Computed values

| crystal | space group | case | functional | remark | result | experiment |
|---|---|---|---|---|---|---|
| KI | Fm-3m, cubic | - | PBE | - | volume 46.4 Å3/atom | volume 44.09 Å³/atom (diffraction) |
| zinc-blende AlP | F-43m | -4.5% biaxial strain in the (001) plane | PBE | - | volume 19.8 Å3/atom | - |
| ScAuGe | P63mc, hexagonal | - | PBE | doubtful | density of electronic states g(E) within roughly 0.2 eV on either side of the Fermi level 0.172 states/eV per atom | - |
| AlBNSb | R3m, rhombohedral | - | LDA | - | bulk modulus B_0 121 GPa | - |
| BP | P-6m2, hexagonal | - | WC | doubtful: it includes the strain energy of another functional's geometry | E − E_ZB 1260 meV per atom | - |
| Na2Zn | I4/mcm, tetragonal | - | SevenNet-0 (machine-learned potential) | - | volume 26.9 Å3/atom | - |
| MgCNi3 | Pm-3m, cubic | - | revPBE | - | density of electronic states g(E) within roughly 0.2 eV on either side of the Fermi level 0.918 states/eV per atom | - |
| ZnO | F-43m, cubic | (111) plane strained biaxially by -3%, remaining dimensions unchanged | PET-MAD-S 1.6+D3(BJ) (machine-learned potential) | - | total energy per atom referenced to zero strain 23.84 meV per atom; average in-plane stress (tensile positive) -11.37 GPa | - |
| LiCu2Al | Fm-3m | - | PET-OMAD-S (machine-learned potential) | without LO-TO splitting | highest phonon wavenumber at q = 0 (without LO–TO splitting) 431 cm^-1 | - |
| Ir | - | pressurized to 5 GPa | PBEsol | - | density of electronic states g(E) within roughly 0.2 eV on either side of the Fermi level 0.875 states/eV per atom; Fermi-surface average of v_F 8.166 10⁵ m/s; ħω_p (directional average) 10.87 eV; ρ_0λ averaged over transport directions 3.644 10⁻¹⁶ Ω m² | Ir (Fm-3m): product of resistivity and mean free path 3.8 10⁻¹⁶ Ω m² (film, 295 K, by Fuchs' model, Fuchs-Sondheimer fit of resistivity against thickness) |
| blue gold (AuIn2) | - | - | RPBE | - | density of electronic states g(E) within roughly 0.2 eV on either side of the Fermi level 0.340 states/eV per atom; Fermi-surface average of v_F 11.68 10⁵ m/s | - |
| TiMoC | I-4m2, tetragonal | - | r²SCAN | - | softest optical mode frequency at q = 0 (negative if unstable) 155.4 cm^-1 | - |